1. Ca2Pt3AlGe4 [P-4m2], neutral Ca vacancy, 30-atom cell: GGA-PBEsol electronic DOS in a window of about ±0.4 eV centered on the Fermi energy 0.458 states/eV per atom
2. RbLiBr₂ [Immm], (100) surface plane, 10.7 Å thick film: HSE average nearest-neighbor distance 2.686 Å, z_max − z_min of the slab's atomic positions 8.631 Å, minimum interatomic distance 2.393 Å
3. Mo3SnS6Se2 [P3m1], neutral Se-on-Mo antisite (site 1 of 3), 36-atom cell: SG4 electronic DOS in a window of about ±0.4 eV centered on the Fermi energy 0.139 states/eV per atom
4. PbF3 [Fm-3m], (001) surface, 4.5 Å film: r²SCAN ionization potential 8.60 eV
5. Cd₂Zn₃S₃Se₂ [Imm2], (100) surface plane, 7.9 Å thick film: GGA-PBEsol surface energy per unit area 0.41 J/m^2
6. MgIrCoAl [F4̄3m]: GGA-PBEsol V/N 13.1 Å3/atom
7. KCaAs [P4/nmm], (100) surface plane, 5.1 Å thick film: r²SCAN+D3(BJ) (remark: doubtful: it includes the strain energy of another functional's geometry) surface energy per unit area 0.52 J/m^2
8. Nb₈Ru, (101) slab, around 9 Å thick, {310} surface in the parent cubic setting, substitutional Ta on the outermost Nb sites: vdW-DF3-opt1 electronic DOS in a window of about ±0.2 eV centered on the Fermi energy 1.010 states/eV per atom
9. Sc₃SiSe₂ [C2/c], (010) surface plane, 5.7 Å thick film: GGA-PBEsol surface energy per unit area 1.59 J/m^2
10. HfZrAuAg [P4mm], (110) surface plane, 12.2 Å thick film: r²SCAN+SOC WF 4.30 eV
11. MgPt6Al [P4/mmm], neutral Mg-on-Pt antisite (next to 4 Al and 8 Pt), 32-atom cell, from the pure elements: HSE (remark: doubtful: it includes the strain energy of another functional's geometry) formation energy -1.08 eV
12. CdZnSeTe [I2₁2₁2₁], P substituting for Se (site 2 of 2), 1-in-8 replacement: GGA-PBEsol ΔE_sub 1.63 eV
13. hafnium trisulphide [P2₁/m], I substituting for S (site 3 of 3), 1-in-24 replacement: r²SCAN+rVV10 calculated energy separation between the highest filled and lowest empty states 0.000 eV
14. BaMgAu2Al2 [P-3m1]: PET-MAD-S 1.6 (machine-learned potential) formation energy -0.65 eV per atom
15. L10 CoNi [P4/mmm], (110) surface, 8.6 Å film: WC electronic DOS in a window of about ±0.2 eV centered on the Fermi energy 1.298 states/eV per atom, spin polarization ratio near the Fermi energy -75.78 %, highest spin magnetic moment among all atomic sites 1.899 μ_B
16. In2Ga2PAs3 [Pm], N substituting for As (site 6 of 6), 1 in 12: r²SCAN ΔE_sub 1.67 eV
17. CaMg₂S₃ [Immm]: HSE calculated min. direct gap 4.170 eV, directionally averaged hole effective mass (harmonic mean) 0.529 m₀
18. PtNi₃Ge₂ [P4mm], Ga substituting for Ge (next to 5 Ni and 4 Pt), 25% Ga substitution: r²SCAN lattice constant a 3.552 Å, c lattice constant 6.123 Å, mean dopant-site bond length (CN = 9) 2.489 Å, change in cell volume per atom -0.463 %
19. HfPd₅In₄ [P4/mmm]: GGA-PBEsol electronic DOS in a window of about ±0.2 eV centered on the Fermi energy 0.361 states/eV per atom
20. SrCaSi₄ [I4̄m2]: r²SCAN V/N 21.6 Å3/atom
21. Ra2LaOsO6 [Fm-3m], (110) surface, 6.1 Å film: HSEsol (remark: not the ground state; doubtful: this k-mesh is coarse for a metal) ionization potential 3.58 eV
22. Mg2Cd3Te5 [I-4m2], (100) surface, 4.6 Å film: HSE calculated energy gap 3.00 eV; vs measured: Cd0.6Mg0.4Te (alloy, F-43m): band gap = 2.35 eV (film, 5 K)
23. rhombohedral tetraaluminium tricarbide [R3̄m], F substituting for C (6-fold site), 1-in-21 replacement: GGA-PBEsol ΔE_sub -1.13 eV
24. magnesium carbodiimide [R3̄m], W substituting for Mg, 1-in-13 replacement: GGA-PBEsol total magnetization of the cell 2 μ_B, highest spin magnetic moment among all atomic sites 1.103 μ_B